- B20 manganese silicide, uniaxial [111] strain of +1.6%, laterally clamped: DFT-LDA net magnetization 0.49 μB per atom [measured: unstrained MnSi (cubic B20, P213): saturation moment per atom 0.2 μB (single crystal, SQUID magnetometry)]
- Co4GeP8 (I41/a): DFT (PBE) net magnetization 0.00 μB per atom
- PbRu2ZrO6 (P4/mmm): DFT (r2SCAN) net magnetization 0.20 μB per atom
- trigonal NiPd (P$\bar{3}$m1, no. 164), under biaxial strain of -3% in the (0001) plane: DFT (PBE) net magnetization 0.46 μB per atom
- L21 Co$_{2}$FeGe: DFT-LDA net magnetization 1.33 μB per atom [measured: saturation moment per atom 1.435 μB (full-Heusler)]
- monoclinic MnPS$_{3}$ (manganese thiophosphate) (C2/m, no. 12), under biaxial strain of +1.5% in the (001) plane: DFT-LDA net magnetization 0.00 μB per atom
- hexagonal Nb$_{3}$NiSe$_{6}$ (P6$_{3}$22, no. 182): DFT (PBE) (remark: not the ground state) net magnetization 0.14 μB per atom
- monoclinic B$_{8}$CrMn (C2/m, no. 12): DFT (PBEsol) net magnetization 0.05 μB per atom
- cubic CoMo (Pm$\bar{3}$m, no. 221): DFT-LDA net magnetization 0.67 μB per atom
- orthorhombic FeGe$_{2}$HgO$_{6}$ (C222, no. 21): PBE+U net magnetization 0.00 μB per atom
- VS2, sheet: DFT-LDA net magnetization 0.25 μB per atom
- gamma′-GaNi$_{3}$: DFT (PBE) net magnetization 0.19 μB per atom [measured: GaNi3 (Pm-3m): saturation moment per atom 0.122 μB (doped with 1 at.% Fe; printed per Fe atom, magnetization)]